Computed values

Within GW (G₀W₀@r2SCAN), Ag1 Ga1 O1 S1 (space group Pc, #7) (P1 site ordering, fraction of unlike pairs = 50%) is found to have a median photon energy of the optical transitions of 7.355 eV.
Within r2SCAN, In7NP6 (space group I-4m2) is found to have a formation enthalpy of -0.27 eV atom⁻¹.
Within HISS, Fe1 V6 W1 (space group Amm2, #38) is found to have an average volume per atom of 12.9 Å^3/atom.
Within HSE06+D3(BJ), C2H6Zn (space group P21/c, #14) (at the lattice parameters of C2H6Hg) is found to have a theoretical lowest direct band-gap energy E_dir of 5.473 eV.
Al1 Co3 Mo2 (space group Cmmm, #65) (at 4 gigapascals) was studied in r2SCAN, where its DOS near E_F (about ±0.2 eV) equals 0.680 states/eV per atom.
ordered Pb3Mo0.5W1.5O9 (space group R3, #146) was studied in r2SCAN (remark: doubtful), where its m_e* equals 3.34 m_0.
Rh1 Sn2 (space group I4/mcm, #140) (+2% equibiaxial strain in (001)) was studied in r2SCAN, where its lattice parameter a equals 6.565 angstrom, its c-axis lattice parameter equals 5.640 angstrom, its ρ_calc equals 9.299 g/cm³, its mean NN distance equals 2.830 angstrom, its shortest Rh–X distance (X in the first shell) equals 2.820 angstrom and its distance from rhodium to the furthest atom in its first coordination sphere equals 2.834 angstrom. In the lab, unstrained Rh1 Sn2 (CoGe2 type) shows a density of 9.39 g/cm³ (low-temperature form). In the lab, unstrained Rh1 Sn2 (I4/mcm) shows a = 6.41, c = 5.656 Å (diffraction).
Within r2SCAN+rVV10, ordered Sr0.25Ca1.75Ni (space group P1, #1) is found to have a DOS near E_F (about ±0.4 eV) of 0.786 states/eV per atom.